| Compound | Space group | Case | Functional | Remark | Calculated bandgap energy [eV] | lab value |
|---|---|---|---|---|---|---|
| SnAuCo | I4/mmm | - | PBEsol+DMFT | - | 0.00 | - |
| TlSrO6I | P312 | - | HSE06 | - | 3.35 | - |
| NaCs2NF6 | Fm-3m | - | r2SCAN | - | 3.19 | - |
| NiPd5Ge4 | Pm | ε_[100] = -0.75%, uniaxial | r2SCAN | - | 0.00 | - |
| NaIn2LaP2 | P-3m1 | on the lattice of NaLi2LaP2 | BLYP | - | 0.00 | - |
| HgMg5S4Se2 | P3m1 | -1.5% biaxial strain parallel to (11-20) | HSE06 | - | 2.23 | - |
| CrBr2 | C2/m | - | HSE06 | - | 3.03 | - |
| NbS | Fm-3m | - | LDA (VWN) | - | 0.00 | - |
| Ga2InSc2N5 | P1 | - | HSE06 | - | 3.22 | - |
| Al4InAs4Sb | I-4m2 | +1.6% biaxial strain parallel to (001) | HSE06 | - | 1.60 | - |
| AgCu5Se | P4/mmm | - | HISS | - | 0.00 | - |
| Ga2ZnTi5 | I4/mmm | - | PBEsol+DMFT | - | 0.00 | - |
| MnAuSe4 | P2/m | spins up-up-down | HSE06 | - | 0.00 | - |
| AgCu2In5 | Cm | -0.8% biaxial strain in the (001) plane | r²SCAN+SOC | - | 0.00 | - |
| Sn3GeSi8 | Cm | -2.25% uniaxial strain along [001] | r2SCAN | - | 0.00 | - |
| ScBi3V2O9 | C2/m | - | HSE06 | doubtful: the run may have ended in a false, metastable or unconverged electronic or spin state | 0.00 | - |
| GaAl2Sb3 | P63mc | - | LDA | - | 0.34 | - |
| B11 AuTi | - | - | HSE06 | - | 0.00 | - |
| CaH2S2 | P-3m1 | - | r²SCAN+rVV10 | - | 3.73 | - |
| Sn2RbCsO3 | R-3m | +2.4% [1-100]/[0001] shear strain | LDA | - | 0.77 | - |
| FeV11 | Immm | - | HSE06 | - | 0.00 | - |
| Zn3HgMgSe5 | Imm2 | - | HSE06 | - | 1.75 | - |
| Mo3NbTa2 | I4/mmm | - | r2SCAN | - | 0.00 | - |
| Lu6TeSSe | Cm | - | HSE06 | - | 0.00 | - |
| Zr5HfSe6 | P-62m | - | HISS+SOC | - | 0.00 | - |
| Ta5W2 | C2/m | -1.5% biaxial strain in the (001) plane, other dimensions held | HSE06 | - | 0.00 | - |
| monoclinic WNiO4 | - | - | PBEsol | - | 0.31 | band gap = 3.0 eV (monoclinic wolframite, powder, 300 K, optical absorption) |
| Y12AlSn3 | P4/mmm | - | HSE06 | - | 0.00 | - |
| Ru6Cd5P | Immm | - | HSE06 | - | 0.00 | - |
| VRbBr3 | P6_3/mmc | ε_[1-100] = +0.75%, uniaxial | r2SCAN | - | 1.62 | - |
| PtCo4 | I4/m | 120° spin spiral | LDA | - | 0.00 | - |
| RuPtCoAl3 | P4mm | +3% biaxial strain in the (001) plane | BLYP | - | 0.00 | - |